Computed values

Calculations on ordered LiTa0.5Nb0.5O3 [R3] ((0001) in-plane biaxial strain of +1.5%) with DFT (PBE) yield an E(ε) − E(0) of 2.711 meV per atom and a mean in-plane stress (negative in compression) of 3.059 GPa.
Calculations on Fe7Co6Ni intermetallic [P2/m] with WC yield an electronic density of states near the Fermi level (within about 0.4 eV) of 0.842 states/eV per atom, a spin polarization near the Fermi level of -62.24 % and a maximum spin magnetic moment on a single atom of 2.807 μ_B.
With DFT (LDA), we obtain for SrPbTi2O6 (strontium lead titanium oxide) [P4/mmm] (remark: doubtful: it includes the strain energy of another functional's geometry) a ΔEf of -3.06 eV per atom.
As measured, GaAl2N3 (alloy, P63mc) has a band gap of 4.87 eV (film, optical transmittance and reflectance). Calculations on GaAl2N3 (gallium aluminum nitride) [P-3m1] with HSEsol yield a calculated electronic band gap of 3.37 eV.
Calculations on TiTaN2 (titanium tantalum nitride) [P4/mmm] ((001) in-plane biaxial strain of +1%) with DFT (PBEsol) yield a unit-cell edge length a of 3.078 Å, a lattice parameter c of 4.271 Å, a calculated density of 10.54 g/cm³, a mean nearest-neighbour (NN) spacing of 2.135 Å, a distance from tantalum to the closest atom in its first coordination shell of 2.135 Å and a longest Ta bond length in the first coordination shell of 2.176 Å.
With HSE06@PBE, we obtain for LiAlW2O8 (lithium aluminum tungsten oxide) [P2] a calculated electronic band gap of 4.83 eV.
With SevenNet-l3i5 (machine-learned potential), we obtain for Cd2TiO4 (cadmium titanium oxide) [Pbam] (at the lattice parameters of Cd2SnO4) (remark: without LO-TO splitting) a highest Γ-point phonon frequency of 604 cm-1.
Calculations on Sr3Ru2O7 (strontium ruthenium oxide) [I4/mmm] with DFT (PBE) yield an electronic density of states near the Fermi level (within about 0.4 eV) of 0.388 states/eV per atom, a spin polarization near the Fermi level of -28.69 % and a maximum spin magnetic moment on a single atom of 1.072 μ_B.
With PBE+D3(BJ), we obtain for BiSbSTe2 [R3m] a unit-cell edge length a of 4.193 Å, a lattice parameter c of 29.16 Å, a calculated density of 6.934 g/cm³ and a mean nearest-neighbour (NN) spacing of 2.964 Å.
With DFT (LDA), we obtain for WAs2O7 [P2_1/c] ((010) in-plane biaxial strain of +2.4%) an E(ε) − E(0) of 4.797 meV per atom and a mean in-plane stress (negative in compression) of 2.335 GPa.
Calculations on BiAlO3 (bismuth aluminum oxide) [R3m] with PW91 yield a calculated electronic band gap of 2.49 eV.
In experiments on In2O3 (cubic bixbyite, Ia-3), the highest zone-centre phonon is 636.2 cm⁻¹ (single crystal, 10 K, Raman spectroscopy). With SevenNet-l3i5+D3(BJ) (machine-learned potential), we obtain for In2O3 [R3m] (remark: without LO-TO splitting) a highest Γ-point phonon frequency of 580 cm-1.
Calculations on ordered In0.25Al0.75P [P3m1] ((11-20) in-plane biaxial strain of +2%) with PBEsol0 yield a calculated electronic band gap of 2.60 eV.
Calculations on ordered Ge0.5Si2.5N4 [Pm] (ε_biax = +2.4% in the (010) plane, all other strains zero) with GFN1-xTB (tight binding) yield a mh* (harmonic average over directions) of 1.944 mₑ, an E(ε) − E(0) of 17.52 meV per atom and a mean in-plane stress (negative in compression) of 9.609 GPa.
Experiment gives PbZrO3 (Pbam) a volume of 14.27 Å³/atom (100 K, diffraction). With DFT (r2SCAN), we obtain for PbZrO3 (lead zirconium oxide) [P4mm] a volume of 14.6 A^3/atom.
With DFT (PBE), we obtain for HfWTe8 (hafnium tungsten telluride) [P422] ((001) in-plane biaxial strain of -2.25%) a strain along the (001) plane normal of 0.536 %.
With PBE+D3(BJ), we obtain for ordered Mo0.5W0.5Se2 [P-3m1] a unit-cell edge length a of 3.279 Å, a lattice parameter c of 25.52 Å, a calculated density of 8.325 g/cm³, a mean nearest-neighbour (NN) spacing of 2.532 Å, a distance from selenium to the closest atom in its first coordination shell of 2.528 Å and a longest Se bond length in the first coordination shell of 2.536 Å.
Calculations on SbNbO4 [P-6m2] with PBE+D3(BJ) yield a ΔEf of -1.42 eV per atom.
Calculations on InBN2 [R3m] (under 2 GPa pressure) with DFT (PBE) yield a volume of 10.6 A^3/atom.
Measurements on unstrained NiO (Fm-3m) find an ordered moment of 1.9 μB (for Ni). Calculations on NiO [Fm-3m] (+1.6% biaxial strain in the (110) plane, other dimensions held) with DFT (r2SCAN) (remark: not the ground state) yield a maximum spin magnetic moment on a single atom of 1.698 μ_B.
With DFT (PBE), we obtain for Ta3W2Cr3N4 (tantalum tungsten chromium nitride) [P4mm] (under 4 GPa pressure) a volume of 11.3 A^3/atom.
With DFT (LDA), we obtain for In3V3N8 (indium vanadium nitride) [Pm] ((001) in-plane biaxial strain of +1.2%) (remark: doubtful) a mh* (harmonic average over directions) of 1.586 mₑ.
In experiments on PtSi (Pnma), a = 5.61, b = 3.6, c = 5.95 Å (powder, X-ray diffraction, on the paper's own axes). In experiments on unstrained PtSi (MnP type, Pnma), the density is 12.4 g/cm³. With DFT (PBEsol), we obtain for orthorhombic PtSi [Pnma] (+2% [010] uniaxial strain) a unit-cell edge length a of 5.551 Å, a b-axis length of 3.680 Å, a lattice parameter c of 5.867 Å, a calculated density of 12.37 g/cm³, a mean nearest-neighbour (NN) spacing of 2.418 Å and a distance from platinum to the closest atom in its first coordination shell of 2.418 Å.
With DFT (PBEsol), we obtain for a nanosheet of TiF3 (titanium fluoride) a calculated electronic band gap of 0.00 eV.
With DFT (PBEsol), we obtain for SnSi11 (tin silicide) [C222] (ε_biax = +1.5% in the (001) plane, all other strains zero) an electronic density of states near the Fermi level (within about 0.4 eV) of 0.370 states/eV per atom and a mean in-plane stress (negative in compression) of 3.625 GPa.
Calculations on NaFeO2 (sodium iron oxide) [R-3m] (-0.8% [0001] uniaxial strain) with DFT (PBEsol) yield a net magnetization of 0.25 μ_B/atom.
Calculations on CaCO3 [Pnma] (ε_biax = +2% in the (010) plane, all other strains zero) with DFT (PBE) yield an electron band mass of 1.43 mₑ.
Experiment gives unstrained NbCo2 (MgCu2 type, Fd-3m) a band gap of 0 eV (a metal, no gap). With DFT (PBEsol), we obtain for NbCo2 intermetallic [Fd-3m] (at the lattice parameters of NbRu2) a calculated electronic band gap of 0.00 eV.
With DFT (PBE), we obtain for TiCr3O6 (titanium chromium oxide) [R3] ([1-100]–[0001] shear strain: +3%) a calculated electronic band gap of 0.00 eV.
With DFT (r2SCAN), we obtain for Sn2C [P-3m1] an electronic density of states near the Fermi level (within about 0.2 eV) of 0.532 states/eV per atom.
When WSe2 (P63/mmc) is measured, the band gap is 1.2 eV (indirect). Calculations on 2H-WSe2 with B3LYP yield a calculated electronic band gap of 1.83 eV.
In the lab, unstrained InAs (zinc blende, F-43m) shows a highest zone-centre phonon of 217.3 cm⁻¹ (300 K, Raman). Calculations on zincblende InAs ((110) in-plane biaxial strain of +3%) with AM05 (remark: without LO-TO splitting) yield a highest Γ-point phonon frequency of 202 cm-1.